Calculated properties

DFT-PBEsol run on Ag2Se (space group Fm-3m) finished: volume = 21 Å³ per atom [measured: Ag2Se (P212121): volume 19.86 Å³/atom (290 K, diffraction)]
DFT-PBE run on ordered Sc₀.₅Al₀.₅N (space group P4/mmm, No. 123), +1% (110) biaxial strain finished: volume = 10 Å³ per atom
DFT-PBE run on TaW₂ (space group Fmmm, No. 69), -1.2% (001) biaxial strain finished: volume = 16 Å³ per atom
PW91 run on ScNbMo2Fe2 (space group Imm2), +0.5% uniaxial strain along [010] finished: volume = 15 Å³ per atom
GFN1-xTB (tight binding) run on rocksalt indium monoarsenide (space group Fm3̄m, No. 225) finished: volume = 20 Å³ per atom [measured: InAs (F-43m): volume 27.79 Å³/atom (diffraction)]
optB88-vdW run on TiReSi (space group P6̄2m, No. 189), uniaxial strain ∥ [0001]: +3% finished: volume = 15 Å³ per atom
PET-MAD-S 1.6+D3(BJ) (machine-learned potential) run on Sb2Se3 (space group Pnma), +1% uniaxial strain along [010] finished: volume = 28 Å³ per atom [measured: unstrained Sb2Se3 (Pnma): volume 26.92 Å³/atom (diffraction)]
MACE-MPA-0 (machine-learned potential) run on SnGe₂WO₈ (space group Cmm2, No. 35) finished: volume = 11 Å³ per atom
PET-MAD-S 1.6+D3(BJ) (machine-learned potential) run on CuBiSeCl₂ (space group Cmcm, No. 63), +2.4% (001) biaxial strain finished: volume = 23 Å³ per atom
rev-vdW-DF2 run on ordered SnS₀.₂₅Se₀.₅Te₀.₂₅ (space group Pmmm, No. 47) finished: volume = 29 Å³ per atom
AM05 run on Sr₂CoWS₆ (space group Fm3̄m, No. 225), external pressure of 8 GPa finished: volume = 18 Å³ per atom
PET-OMat-S (machine-learned potential) run on MnFe₃ (space group Pm3̄m, No. 221) finished: volume = 11 Å³ per atom
PW91 run on ordered Si₀.₅Ge₀.₅ (space group Pmma, No. 51), +2.4% (100) biaxial strain finished: volume = 23 Å³ per atom
DFT (LDA) run on magnesium germanium nitride (space group R3m, No. 160) finished: volume = 12 Å³ per atom
r2SCAN+rVV10 run on MoCrS₄ (space group P6̄m2, No. 187), +2.4% (0001) biaxial strain finished: volume = 18 Å³ per atom
DFT-PBE run on ZrWO₅ (space group I4mm, No. 107) finished: volume = 20 Å³ per atom
DFT-PBEsol run on stannous selenide (space group Pnma, No. 62) finished: volume = 26 Å³ per atom [measured: SnSe (Fm-3m): volume 27.27 Å³/atom (diffraction)]
DFT (LDA) run on ordered Ga₀.₅Al₀.₅P (space group P4̄m2, No. 115) finished: volume = 20 Å³ per atom
DFT-PBEsol run on PbGe₂C (space group R3m, No. 160), -0.8% (112̄0) biaxial strain finished: volume = 20 Å³ per atom
DFT-PBE run on AlSn (space group P6̄m2, No. 187), uniaxial strain ∥ [0001]: -1.5% finished: volume = 25 Å³ per atom
BLYP run on 4H-germanium, +1% (0001) biaxial strain finished: volume = 26 Å³ per atom [measured: unstrained Ge (Fd-3m): volume 22.63 Å³/atom (diffraction)]
PET-MAD-S 1.6 (machine-learned potential) run on ordered Sc₀.₈₇₅In₀.₁₂₅N (space group C2/m, No. 12), -1% (010) biaxial strain finished: volume = 11 Å³ per atom
DFT-PBEsol run on VMoN₂ (space group R3̄m, No. 166) finished: volume = 9 Å³ per atom
rigid-ion Morse (force field) run on ordered Mg₀.₁₂₅Zn₀.₈₇₅O (space group Pm, No. 6), uniaxial strain ∥ [010]: +0.8% finished: volume = 12 Å³ per atom
PBE+D3(BJ) run on In3GaTeSe3 (space group P3m1), +1% uniaxial strain along [0001] finished: volume = 30 Å³ per atom
DFT-PBEsol run on Ti₅CN₄ (space group C2/m, No. 12), -3% (001) biaxial strain finished: volume = 9 Å³ per atom
DFT (r2SCAN) run on Mg₂ZnO₃ (space group P3̄m1, No. 164), +2% (0001) biaxial strain finished: volume = 11 Å³ per atom
SevenNet-0 (machine-learned potential) run on Pd2GeBi (space group Cm), at 7.5 GPa finished: volume = 18 Å³ per atom
PBE+D3(BJ) run on ordered MgBr₁.₅I₀.₅ (space group P3m1, No. 156), external pressure of 2 GPa finished: volume = 26 Å³ per atom
PBE+D3 run on magnesium telluride (space group Fm3̄m, No. 225), P3221 starting geometry finished: volume = 26 Å³ per atom [measured: MgTe (P63mc): volume 32.42 Å³/atom (diffraction)]
SevenNet-0 (machine-learned potential) run on Ta3Co3Ge2Si (space group P-6) finished: volume = 14 Å³ per atom
MACE-MPA-0 (machine-learned potential) run on CsKSnCl₆ (space group F4̄3m, No. 216), uniaxial strain ∥ [001]: -2.4% finished: volume = 32 Å³ per atom